At the r2SCAN+SOC level, B6TiW2 [R-3m] shows a density of electronic states g(E) within roughly 0.4 eV on either side of the Fermi level of 0.365 states/eV per atom.
According to PBEsol, the (001) surface of AgFeAs [P4/nmm] (18.0 Å film) (remark: doubtful) has a density of electronic states g(E) within roughly 0.2 eV on either side of the Fermi level of 0.477 states/eV per atom.
According to LDA, Au4O3S3 [C2] (remark: doubtful) has an enthalpy of formation of -0.21 eV per atom.
At the PET-MAD-S 1.6 (machine-learned potential) level, α-potassium bifluoride shows an enthalpy of formation of -2.44 eV per atom. Experiment gives it a formation enthalpy of -219.98 kcal/mol, or -2.3848 eV/atom (298 K).
According to PBEsol, the (001) face of BeInN [Cmce] (5.0-Å-thick slab) has a surface energy of 1.47 J m-2.
At the r2SCAN level, the (11-20) face of N2NaTa [R-3m] (4.7-Å-thick slab) shows a calculated band gap E_g of 0.72 eV.
According to MACE-MPA-0+D3(BJ) (machine-learned potential), ordered In1.5Ga0.5O3 [R3] has a mixing enthalpy with respect to R-3c Ga2O3 and R-3c In2O3 of 19.73 meV/atom.
According to PBE, a (010) film of NbSi4W (~12 Å thick ({001} of the parent tetragonal lattice)) has a lattice parameter along the a axis of 4.603 angstrom, a b of 4.603 angstrom, an average nearest-neighbor distance of 2.576 angstrom and a thickness between the outermost atoms of 10.43 angstrom.
At the HSE06 level, SnSb2Te4 [R-3m] shows a calculated lowest direct band-gap energy E_dir of 0.267 eV.
According to SevenNet-0 (machine-learned potential), Nb on the Mo site (Nb_Mo) (site 3 of 3) in Al2C4Mo3Ti3 [P3m1] (substituted fraction x = 1/12) has a substitutional energy of -0.40 eV.
At the rev-vdW-DF2 level, S2Se2SnTi [Cm] shows a density of electronic states g(E) within roughly 0.2 eV on either side of the Fermi level of 0.240 states/eV per atom.
At the r2SCAN level, ordered TiW0.5Mo0.5S4 [P3m1] (remark: doubtful) shows a density of electronic states g(E) within roughly 0.4 eV on either side of the Fermi level of 0.151 states/eV per atom.
At the rev-vdW-DF2 level, ordered GeTe0.5Se0.5 [Pmc21] shows a bulk modulus K of 28 GPa. In the lab, GeTe0.5Se0.5 (alloy, R3m) shows a bulk modulus of 43 GPa (synchrotron powder XRD in a diamond anvil cell).
According to optB88-vdW, a sheet of titanium trisulfide [P21/m] (layer count 1) has an enthalpy of formation of -1.19 eV per atom.
At the PBEsol level, In2AlGaP2As2 [Pm] shows an average distance d_avg from Ga to the 4 nearest atoms of 2.422 angstrom and an average distance d_avg from Al to the 4 nearest atoms of 2.422 angstrom.
At the PBEsol level, the (100) face of O4TiV [Cmmm] (6.4-Å-thick slab) shows a workfunction of 5.50 eV.
According to PBE, the (110) face of AlCo3Fe2 [P4/mmm] (4.0-Å-thick slab) has a total magnetic moment per atom of 1.57 μB per atom.
At the r2SCAN level, CuPSr [P63/mmc] (remark: doubtful) shows a density of electronic states g(E) within roughly 0.2 eV on either side of the Fermi level of 0.045 states/eV per atom.
According to PBE, ordered W0.75Mo0.25O3 [Pmm2] has a lattice parameter along the a axis of 5.348 angstrom, a b of 10.70 angstrom and a c lattice constant of 4.020 angstrom.
According to SCAN, the neutral Ti vacancy (V_Ti) in ordered Zr0.5Ti0.5S2 [P-3m1] (periodic cell with 24 atoms) (remark: doubtful: the moment doesn't fit the electron count, so bands are partly filled on this k-mesh) has a calculated E_gap (HOMO-LUMO) of 0.000 eV.
According to PBE+D3(BJ), Zr2Sn3S5Se5 [P3m1] has an electron effective mass m* of 0.57 m_e.
At the PBE level, the (110) surface of B2 WMo [Pm-3m] (17.9 Å film) shows an average nearest-neighbor distance of 2.710 angstrom, a slab thickness d between the centres of the outermost atoms of 15.61 angstrom and a minimum atomic pair distance r_min of 2.657 angstrom.
According to optB86b-vdW, the (100) face of PdPtSi2Ti2 [Pmn21] (7.6-Å-thick slab) has a workfunction of 4.69 eV.
At the PBEsol level, the (001) face of α-molybdenum disilicide (3.9-Å-thick slab) shows a workfunction of 4.43 eV. Experiment gives MoSi2 (I4/mmm) a work function of 4.73 eV.
According to PBEsol, AsB2Sb [R3m] has a V/N of 15.8 Å³/atom.
At the PET-OMAD-S (machine-learned potential) level, the (110) face of cubic barium chloride (15.5-Å-thick slab) shows a surface energy of 0.26 J m-2.
At the r2SCAN+rVV10 level, the (010) face of Mo2Ti [Fmmm] (9.1-Å-thick slab) shows a density of electronic states g(E) within roughly 0.2 eV on either side of the Fermi level of 0.992 states/eV per atom.
According to MACE-MPA-0 (machine-learned potential), MoNTi [I41md] has an elastic tensor component C44 of 100.4 GPa, a VRH Poisson's ratio of 0.325, a polycrystalline P-wave velocity of 7.065 km s⁻¹, a polycrystalline transverse sound velocity of 3.595 km s⁻¹ and a Debye temperature Θ_D from the average sound velocity of 521.7 K.
At the SevenNet-l3i5 (machine-learned potential) level, In substituting for Al in fluorite-type PtAl2 [Fm-3m] (1 in 16) shows a substitutional energy of 0.67 eV.
According to PBE+rVV10L, a (001) film of nickel monosilicide (slab thickness of about 14 Å) has a workfunction of 4.50 eV.
At the PBEsol level, a (110) film of NiPt (about 8 Å thick ({100} on the underlying cubic axes), with Au for the outermost Pt) shows a total magnetic moment per atom of 0.43 μB per atom.
According to PBE, the (110) face of Ba2H6Pt [Cmce] (8.2-Å-thick slab) (remark: doubtful: it includes the strain energy of another functional's geometry) has a surface energy of 0.47 J m-2.